[GFN1-xTB (tight binding)] W3SnSe8 (space group Pmm2): mean atomic volume = 19.4 Å³/atom
[MACE-MPA-0 (machine-learned potential)] CeLaZn4 (space group Imm2, no. 44): mean atomic volume = 21.9 Å³/atom
[PBEsol] O2Sn (space group Fddd, no. 70): mean atomic volume = 22.7 Å³/atom; vs experiment: O2Sn (P42/mnm): volume 11.92 Å³/atom (diffraction)
[MACE-MPA-0 (machine-learned potential)] F2NbTe (space group P4/mmm, no. 123), +3.6% (001) biaxial strain: mean atomic volume = 23.8 Å³/atom
[PET-OMat-S (machine-learned potential)] B2CoFe3 (space group Fmm2, no. 42), -1.6% (010) biaxial strain: mean atomic volume = 8.8 Å³/atom
[PBEsol] InSbSeTe2 (space group Imm2): mean atomic volume = 28.4 Å³/atom
[r²SCAN] MgO4SiZn (space group C2/m, no. 12), -2% uniaxial strain parallel to [010]: mean atomic volume = 10.4 Å³/atom
[Stillinger-Weber (force field)] Cd2SSe (space group P3m1), -0.75% uniaxial strain along [0001]: mean atomic volume = 26.1 Å³/atom
[PBE+D3(BJ)] WSnS3Se (space group P3m1): mean atomic volume = 20.1 Å³/atom
[PET-OMat-S (machine-learned potential)] ordered In0.5Sc0.25Al0.25N (space group Cm, no. 8), +1% uniaxial strain parallel to [100]: mean atomic volume = 14.3 Å³/atom
[PBE] As4CrEu2Mn (space group Imm2, no. 44): mean atomic volume = 20.8 Å³/atom
[SevenNet-0 (machine-learned potential)] Se (space group P3221, no. 154), at a pressure of 4.5 GPa: mean atomic volume = 24.7 Å³/atom; vs experiment: Se (P21/c) at ambient pressure: volume 29.25 Å³/atom (150 K, diffraction)
[rev-vdW-DF2] Sn3Ge2C9 (space group R3m), at 1.5 GPa: mean atomic volume = 11.8 Å³/atom
[rev-vdW-DF2] PbSe3Si (space group R3m, no. 160), +1.6% (0001) biaxial strain: mean atomic volume = 24.9 Å³/atom
[LDA] ordered Hf0.8Ti0.2N (space group I4/mmm, no. 139): mean atomic volume = 10.8 Å³/atom
[LDA] Cl4Zr (space group P2/c, no. 13), at a pressure of 3 GPa: mean atomic volume = 22.2 Å³/atom; vs experiment: Cl4Zr (P2/c) at ambient pressure: volume 27.82 Å³/atom (diffraction)
[PBEsol] PtTi (space group P4/mmm, no. 123): mean atomic volume = 15.4 Å³/atom; vs experiment: PtTi (Pm-3m): volume 16.26 Å³/atom (diffraction)
[PET-MAD-S 1.6+D3(BJ) (machine-learned potential)] ordered Cd0.5Zn0.5S (space group R3m, no. 160): mean atomic volume = 22.0 Å³/atom
[PBEsol] Al2CuNi (space group Imm2, no. 44), -0.5% uniaxial strain parallel to [001]: mean atomic volume = 12.6 Å³/atom
[PBE+D4] BiCs2F6Na (space group P4/mmm, no. 123): mean atomic volume = 21.2 Å³/atom; vs experiment: BiCs2F6Na (Fm-3m): volume 19.40 Å³/atom (diffraction)
[PET-MAD-S 1.6 (machine-learned potential)] AlNPSb (space group R3m, no. 160): mean atomic volume = 18.7 Å³/atom
[PBE] NaH (space group Fm-3m): mean atomic volume = 13.7 Å³/atom; vs experiment: volume 14.53 Å³/atom (diffraction)
[MACE-MPA-0+D3(BJ) (machine-learned potential)] Mg3Zn2O5 (space group R-3m), -1.5% uniaxial strain along [0001]: mean atomic volume = 9.5 Å³/atom
[PBE+U] CrLu3O6 (space group Cmc21, no. 36): mean atomic volume = 12.5 Å³/atom
[PBEsol] ordered LiGaSe1.5S0.5 (space group Cm, no. 8), -1% (001) biaxial strain: mean atomic volume = 21.7 Å³/atom
[PBEsol] Ga2Al2P3As (space group Amm2): mean atomic volume = 20.9 Å³/atom
[r²SCAN] Al6Cu2Rh (space group C2/m, no. 12), at a pressure of 10 GPa: mean atomic volume = 15.0 Å³/atom
[PBEsol] antifluorite Mg2Pb, +1% uniaxial strain parallel to [110]: mean atomic volume = 26.7 Å³/atom; vs experiment: unstrained Mg2Pb (Fm-3m): volume 26.38 Å³/atom (293 K, diffraction)
[MACE-MPA-0 (machine-learned potential)] GeSi3TaTi3 (space group Pmm2, no. 25), +2.4% (001) biaxial strain: mean atomic volume = 15.6 Å³/atom
[PBE] ordered In0.25Ga0.75N (space group Pc, no. 7): mean atomic volume = 12.8 Å³/atom
[PBE] Al3As2Ga3PSb3 (space group P31m, no. 157), P31m chemical order, 67% hetero-pairs: mean atomic volume = 26.1 Å³/atom
[PET-OMat-S (machine-learned potential)] hexagonal B2V, -1.6% uniaxial strain parallel to [1-100]: mean atomic volume = 7.8 Å³/atom; vs experiment: unstrained B2V (P6/mmm): volume 7.93 Å³/atom (295 K, diffraction)